DFT results

We ran r²SCAN+rVV10 on calcium incorporated on the tantalum sublattice (site 2 of 2) in 6R-tantalum disulfide (1/8 substitution) and found that its ΔE_sub is 1.15 eV.
When tin incorporated on the antimony sublattice in tetragonal Sr2PtNSb in No. 123 (1/6 substitution) is calculated with r²SCAN-L, the mean density of states in a window of roughly ±0.4 eV centred on E_F is 0.317 states/eV per atom.
We ran AM05 on lutetium incorporated on the calcium sublattice in ilmenite-type calcium stannate (x_Lu = 25%) and found that its computed widest DOS gap near the Fermi level E_F is 2.526 eV and its computed energy gap between occupied and unoccupied states is 0.000 eV. As measured, undoped CaSnO3 (R-3) has a band gap of 4.4 eV (powder, optical absorption).
We ran HSE on CaCu2Zn3 in P6/mmm and found that its mean density of states in a window of roughly ±0.4 eV centred on E_F is 0.367 states/eV per atom.
When Au substituting for Cu in MgPdCuO4 in Imma (1 in 4) is calculated with PBEsol+DMFT, the highest long-lived on-site d-electron moment in the paramagnetic (PM) phase is 0.916 Bohr magnetons and the largest instantaneous d-shell magnetic moment is 0.970 Bohr magnetons.
We ran GGA-PBEsol on tetragonal CsAgCdTe2 in No. 119 and found that its θ_D^el is 109.6 K.
When the (10-10) surface of Sc3RuGa2Al3 in P-62m (22.9 Å film) is calculated with HSEsol (remark: doubtful: it includes the strain energy of another functional's geometry), the surface energy per unit area is 1.79 J/m2.
When tetragonal ordered Hf0.5Ti0.5B2 in No. 119 is calculated with GGA-PBEsol, the computed energy gap between occupied and unoccupied states is 0.000 eV.
We ran GGA-PBEsol on tetragonal CoPt8 (1 1 0) in No. 139 (11.7 Å thick) and found that its surface energy per unit area is 2.15 J/m2.
We ran LDA on CrPt7 in Fm-3m and found that its mean density of states in a window of roughly ±0.4 eV centred on E_F is 1.307 states/eV per atom, its spin polarization around the Fermi energy is 24.72 % and its largest atomic spin magnetic moment is 3.024 Bohr magnetons.
When rhombohedral YScCSe (11-20) in No. 160 (5.4 Å thick) is calculated with HSE, the computed smallest valence-to-conduction band gap at the same k-point is 1.249 eV.
We ran HSE on the (001) surface of LaRh4Sn6 in I-42m (14.4 Å film) and found that its mean density of states in a window of roughly ±0.2 eV centred on E_F is 0.418 states/eV per atom.
We ran GGA-PBEsol on rhombohedral Li4SrAs2 in No. 166 (remark: without LO-TO splitting) and found that its top zone-centre optical mode is 427 cm⁻¹.
We ran HISS+SOC on the (10-10) surface of Cs4BeP2 in R-3m (8.6 Å film) and found that its conduction band minimum below the vacuum level is 1.02 eV.
When silver incorporated on the magnesium sublattice in tetragonal BaMgBiF in No. 129 (1/8 substitution) is calculated with SCAN+rVV10 (remark: doubtful: it includes the strain energy of another functional's geometry), the ΔE_sub is 0.99 eV.
When a neutral titanium-on-platinum antisite in trigonal TiPt2S2Se4 in No. 164 (pure-element reservoirs, 36-atom supercell) is calculated with MACE-MPA-0 (machine-learned potential) (remark: doubtful: it includes the strain energy of another functional's geometry), the ΔE_f is -1.39 eV.